Calculations on Nb3V3Pt2 intermetallic in R32 with MACE-MPA-0 (machine-learned potential) yield a K_0 of 202 GPa. With r²SCAN, we obtain for Lu substituting for Cd in wurtzite CdSe in P63mc (1 in 18) an energy of substitution of -1.5 eV. With GGA-PBEsol, we obtain for the (11-20) facet of rubidium sodium gold antimonide (Rb3Na2AuSb2) in R-3m (d_slab = 11.5 Å) an electron affinity of 2.3 eV. Calculations on a film, in (001) orientation, of Nb2Co7 intermetallic (~12 Å thick) with HSE12s yield a theoretical band-gap energy of 0.0 eV. With HSE, we obtain for cadmium mercury zinc selenide (Cd3Hg3Zn2Se8) in Cmm2 a theoretical width of the largest electronic gap close to E_F of 0.975 eV and a theoretical HOMO-LUMO energy gap ΔE_HL of 0.975 eV. With r²SCAN, we obtain for the (11-20) facet of GaAlAsSb in R3m (d_slab = 8.4 Å) an electron affinity of 4.0 eV. With rev-vdW-DF2, we obtain for a neutral Sc interstitial in ScHf3Te8 in C2/m (24-atom cell) a density of states within about 0.4 eV of the Fermi energy of 0.271 states/eV per atom. Calculations on a 2D sheet of HfSTe in P2/m (layer number N = 1) with r²SCAN+rVV10 yield an enthalpy of formation of -1.3 eV/atom. With DFT-LDA, we obtain for the neutral Te vacancy (site 4 of 4) in ordered In0.875Ga0.125Te in C2 (supercell size: 32 atoms, reference: pure elements) (remark: doubtful: it includes the strain energy of another functional's geometry) a formation energy of 1.6 eV. With HSE, we obtain for F substituting for O (3-fold site) in SrCu2O3 in Cmmm (8.33% F) a density of states within about 0.4 eV of the Fermi energy of 0.247 states/eV per atom. Calculations on the (110) facet of Sc3Ir2Ga4 intermetallic in C2/m (d_slab = 7.8 Å) with HSE yield a density of states within about 0.2 eV of the Fermi energy of 0.472 states/eV per atom. Calculations on rubidium niobium oxide (RbNbO3) in R3m with HSE yield a volume of 14 Å³ per atom. As measured, RbNbO3 (P-1) has a volume of 17.27 Å³/atom (diffraction). Calculations on a neutral O vacancy (next to 3 Zr) in PbZrO3 in P21/c (40-atom cell, from the pure elements) with r²SCAN+rVV10 yield a formation energy of 6.6 eV. With r²SCAN, we obtain for the (001) facet of scandium arsenide (Sc2As) in P4/nmm (d_slab = 14.8 Å) a density of states within about 0.2 eV of the Fermi energy of 0.902 states/eV per atom. With r²SCAN, we obtain for Rb2Cs2Au8AsP3 in C222 (remark: doubtful) a CBM effective mass of 0.30 mₑ. Calculations on Ga2AlB2As5 in R3m with r²SCAN yield a unit-cell parameter a of 3.765 Å, a lattice parameter c of 46.64 Å, a crystallographic density D_x of 4.896 g/cc, a mean nearest-neighbour (NN) spacing of 2.238 Å and a shortest interatomic distance of 2.066 Å. With HSEsol, we obtain for the (100) facet of CdHg4Se3Te2 in Imm2 (d_slab = 6.7 Å) an electron affinity of 4.4 eV. Calculations on the (101) surface of scheelite SrWO4 in I41/a (9.8 Å film) with vdW-DF-C09 (remark: doubtful: it includes the strain energy of another functional's geometry) yield a surface energy γ of 0.8 J/m2. With GGA-PBEsol, we obtain for the (010) facet of MgIn2 intermetallic in Cm (d_slab = 8.4 Å) a surface energy γ of 0.6 J/m2. Calculations on Al replacing Ge in Ni7GeSb2P2 in I4/mmm (on 1 of 4 sublattice sites) with GGA-PBEsol (remark: doubtful: it relaxed to a cell whose proportions differ from the given one's by over 8%) yield a density of states within about 0.4 eV of the Fermi energy of 0.408 states/eV per atom. With r²SCAN, we obtain for Fe4Pt4Ni intermetallic in I4/mmm a lowest ω_opt(Γ) (< 0 if imaginary) of 62.36 cm⁻¹. Calculations on the (11-20) surface of Mg4Pt2GaSi in P-6m2 (8.6 Å film) with HSE yield a theoretical band-gap energy of 0.0 eV. With PET-OMAD-S+D3(BJ) (machine-learned potential), we obtain for zirconium tin sulfide (ZrSnS4) in Pmc2_1 a Voigt–Reuss–Hill shear modulus of 25.17 GPa, a Young's modulus (Voigt–Reuss–Hill average) of 63.34 GPa and a VRH Poisson's ratio of 0.258. With PET-OMat-S (machine-learned potential), we obtain for Sc5Co4Ga intermetallic in P4/mmm a volume of 16 Å³ per atom.